CuSiSb2 (P4/mmm, #123), under 6 GPa by rSCAN (remark: doubtful) → Fermi velocity averaged over the Fermi surface 10.73 10⁵ m/s
ordered MnS0.5Se0.5 (P3m1, #156) by WC (remark: not the ground state) → Fermi velocity averaged over the Fermi surface 1.727 10⁵ m/s, maximum local spin moment 4.328 μ_B
ordered In0.5Ga0.5As (R-3m, #166), in the InGaSb2 lattice by GGA-PBE (remark: doubtful) → Fermi velocity averaged over the Fermi surface 6.148 10⁵ m/s
WRe3 (P4/mmm) by PW91 (remark: doubtful) → Fermi velocity averaged over the Fermi surface 6.428 10⁵ m/s
MoVN2 (P4/mmm, #123) by revTPSS (remark: doubtful) → Fermi velocity averaged over the Fermi surface 3.838 10⁵ m/s
L10 CuNi by GGA-PBEsol → Fermi velocity averaged over the Fermi surface 2.942 10⁵ m/s
NiBNP (P-6m2, #187) by LDA (remark: doubtful) → Fermi velocity averaged over the Fermi surface 2.869 10⁵ m/s
Tl3Lu (Pm-3m, #221) by GGA-PBE → Fermi velocity averaged over the Fermi surface 6.828 10⁵ m/s, Drude ħω_p (rms average over x, y and z) 6.630 eV, ρ × λ (directional average) 10.81 10⁻¹⁶ Ω m²
In3Lu (Pm-3m, #221) by LDA (remark: doubtful) → Fermi velocity averaged over the Fermi surface 7.127 10⁵ m/s
Ga3Y (Pm-3m, #221) by GGA-PBEsol (remark: doubtful) → Fermi velocity averaged over the Fermi surface 6.490 10⁵ m/s
1T-platinum ditelluride, under 4.5 GPa by LDA (remark: doubtful) → Fermi velocity averaged over the Fermi surface 6.171 10⁵ m/s
SnZnTa2 (Pmmm, #47), biaxially strained by +1.6% in the (001) plane by SCAN (remark: doubtful) → Fermi velocity averaged over the Fermi surface 4.719 10⁵ m/s
B2 AlIr by GGA-PBE → Fermi velocity averaged over the Fermi surface 3.933 10⁵ m/s, Drude ħω_p (rms average over x, y and z) 4.357 eV, ρ × λ (directional average) 23.19 10⁻¹⁶ Ω m²
AuPd (R-3m, #166) by GGA-PBE → Fermi velocity averaged over the Fermi surface 5.132 10⁵ m/s
hexagonal close-packed nickel by rSCAN (remark: doubtful) → Fermi velocity averaged over the Fermi surface 2.390 10⁵ m/s
L21 AlFeCo2 by SCAN → Fermi velocity averaged over the Fermi surface 7.676 10⁵ m/s, maximum local spin moment 2.861 μ_B; vs expt.: CoFe0.5Al0.5 (Pm-3m): ordered moment 2.68 μB (film, 10 nm, for Fe, 300 K, XMCD sum rules)
Pb3Y (Pm-3m, #221) by r²SCAN → Fermi velocity averaged over the Fermi surface 6.389 10⁵ m/s, shear modulus (VRH average) 9.97 GPa, Young's modulus E in the Hill approximation 28.20 GPa, single-crystal elastic constant C11 59.25 GPa, single-crystal elastic constant C12 52.30 GPa, single-crystal elastic constant C44 19.49 GPa
Ni3Fe (Fm-3m) by r²SCAN → Fermi velocity averaged over the Fermi surface 2.494 10⁵ m/s, maximum local spin moment 3.132 μ_B; vs expt.: Fe0.25Ni0.75 (Pm-3m): ordered moment 3.1 μB (single crystal, for Fe, 300 K, atomically ordered, neutron scattering)
SnHgGa2 (Cm, #8), in the HgPb2Sn lattice by GGA-PBE (remark: doubtful) → Fermi velocity averaged over the Fermi surface 6.368 10⁵ m/s
FeInNAs (P3m1, #156) by r²SCAN+rVV10 (remark: doubtful) → Fermi velocity averaged over the Fermi surface 5.836 10⁵ m/s
AuInSe2 (P3m1) by GGA-PBEsol (remark: doubtful) → Fermi velocity averaged over the Fermi surface 3.375 10⁵ m/s
NbN (Fm-3m) by GGA-PBE → Fermi velocity averaged over the Fermi surface 8.683 10⁵ m/s
simple cubic elemental antimony by GGA-PBE → Fermi velocity averaged over the Fermi surface 15.81 10⁵ m/s
elemental bismuth (P4/nmm, #129), under 0.5 GPa by optB88-vdW (remark: doubtful) → Fermi velocity averaged over the Fermi surface 12.88 10⁵ m/s